{"compound": "2H-tungsten diselenide", "method": "HSE06", "calculated direct gap E_g^dir [eV]": 1.94, "experiment": "smallest direct gap = 1.69 eV (as the energy of the A exciton, extrapolated to 0 K, by reflectance contrast spectroscopy, on a flake 20 nm thick)"}
{"compound": "Al6Ga5Mg2Li11O24", "space_group": "C2/m", "method": "r2SCAN0", "calculated direct gap E_g^dir [eV]": 8.33, "calculated density [g/cm^3]": 4.27, "formation energy with respect to competing phases [meV per atom]": 29}
{"compound": "Ga20CuY11O48", "space_group": "C2", "method": "r2SCANh", "calculated direct gap E_g^dir [eV]": 1.38, "calculated density [g/cm^3]": 5.78, "formation energy with respect to competing phases [meV per atom]": 28}
{"compound": "BeZnS2", "space_group": "R3m", "method": "HSE06", "calculated direct gap E_g^dir [eV]": 4.48}
{"compound": "Al4Ni3O9", "space_group": "P-1", "method": "HSE06", "calculated direct gap E_g^dir [eV]": 4.53}
{"compound": "Rb2Ge2S5", "space_group": "C2/c", "method": "HSE06", "calculated direct gap E_g^dir [eV]": 3.58}
{"compound": "CaBe2N2", "space_group": "I4/mcm", "method": "r2SCANh", "calculated direct gap E_g^dir [eV]": 2.42, "calculated density [g/cm^3]": 2.69, "formation energy with respect to competing phases [meV per atom]": 29}
{"compound": "SnMgLi2Se4", "space_group": "P2/m", "method": "HSE06", "calculated direct gap E_g^dir [eV]": 0.84, "calculated band gap with SOC [eV]": 0.45, "experiment": "SnMgLi2Se4 (orthorhombic diamond-like, Pmn21): band gap = 2.62 eV (powder, 300 K, UV-vis-NIR diffuse reflectance)"}
{"compound": "Al2MgGeP4", "space_group": "I-4", "method": "HSE06", "calculated direct gap E_g^dir [eV]": 2.12, "calculated band gap with SOC [eV]": 1.94}
{"compound": "RbB4CN3", "space_group": "C2/c", "method": "HSE06", "calculated direct gap E_g^dir [eV]": 2.21, "calculated band gap with SOC [eV]": 2.21}
{"compound": "double perovskite TaScBa2O6", "method": "PBE0", "calculated direct gap E_g^dir [eV]": 5.45, "calculated density [g/cm^3]": 7.13, "formation energy with respect to competing phases [meV per atom]": -91, "experiment": "band gap = 4.66 eV (powder, diffuse reflectance)"}
{"compound": "BiSbSiO6", "space_group": "P312", "method": "r2SCAN", "calculated direct gap E_g^dir [eV]": 3.70}
{"compound": "MoO5As", "space_group": "Cc", "method": "r2SCAN+U", "calculated direct gap E_g^dir [eV]": 1.88}
{"compound": "AuLiO2", "space_group": "P42/mmc", "method": "HSE06", "calculated direct gap E_g^dir [eV]": 3.41, "calculated band gap with SOC [eV]": 2.86}
{"compound": "HgAg2SiSeS3", "space_group": "Cm", "method": "HSE06", "calculated direct gap E_g^dir [eV]": 1.52}
{"compound": "wurtzite magnesium telluride", "method": "HSE06", "calculated direct gap E_g^dir [eV]": 3.32, "experiment": "band gap = 3.49 eV (β, wurtzite, direct)"}
{"compound": "ordered Mg0.5Zn0.5Sn0.5Ge0.5N2", "space_group": "Pc", "method": "HSE06", "calculated direct gap E_g^dir [eV]": 2.65, "calculated band gap with SOC [eV]": 2.65}
{"compound": "magnesium cyanamide (MgCN2)", "space_group": "R-3m", "method": "HSE06", "calculated direct gap E_g^dir [eV]": 5.90}
{"compound": "MgLi4Ge2Se7", "space_group": "Cc", "method": "HSE06", "calculated direct gap E_g^dir [eV]": 3.07, "calculated band gap with SOC [eV]": 2.81}
{"compound": "InAgSeS", "space_group": "I212121", "method": "HSEsol", "calculated direct gap E_g^dir [eV]": 1.15, "calculated density [g/cm^3]": 5.45, "formation energy with respect to competing phases [meV per atom]": 4}
{"compound": "Sr3TeSe2", "space_group": "Immm", "method": "HSE06", "calculated direct gap E_g^dir [eV]": 3.12, "calculated band gap with SOC [eV]": 2.49}
{"compound": "Ta2BaCsO6F", "space_group": "P4/mmm", "method": "HSE06", "calculated direct gap E_g^dir [eV]": 4.90, "calculated band gap with SOC [eV]": 4.17}
{"compound": "BiLuO4", "space_group": "P2/c", "method": "HSE06", "calculated direct gap E_g^dir [eV]": 2.06}
{"compound": "ordered Ca2Ga2AlO7", "space_group": "Cm", "method": "HSE06", "calculated direct gap E_g^dir [eV]": 4.46, "calculated band gap with SOC [eV]": 4.46, "calculated density [g/cm^3]": 3.22, "formation energy with respect to competing phases [meV per atom]": 20}
{"compound": "calcium gallate (CaGa2O4)", "space_group": "Fd-3m", "method": "HSE06", "calculated direct gap E_g^dir [eV]": 4.59}
{"compound": "CrO2", "space_group": "Pbca", "method": "HSE06", "calculated direct gap E_g^dir [eV]": 0.44}
{"compound": "Sn4Cu4Ti3", "space_group": "I-42m", "method": "r2SCAN", "calculated direct gap E_g^dir [eV]": 0.49}
{"compound": "HfNa2Te3", "space_group": "C2/m", "method": "HSE06", "calculated direct gap E_g^dir [eV]": 1.76}
{"compound": "Sc3CH3F8", "space_group": "Cm", "method": "HSE06", "calculated direct gap E_g^dir [eV]": 4.76}
{"compound": "Sn7Hf3O20", "space_group": "P2/m", "method": "HSE06", "calculated direct gap E_g^dir [eV]": 3.18, "calculated band gap with SOC [eV]": 3.18, "calculated density [g/cm^3]": 7.66, "formation energy with respect to competing phases [meV per atom]": 12}
{"compound": "NbTaO5", "space_group": "Cc", "method": "HSE06", "calculated direct gap E_g^dir [eV]": 4.54}
{"compound": "TaGaBa2O6", "space_group": "Fm-3m", "method": "PBE0", "calculated direct gap E_g^dir [eV]": 6.34, "calculated band gap with SOC [eV]": 6.25, "calculated density [g/cm^3]": 7.91, "formation energy with respect to competing phases [meV per atom]": 4}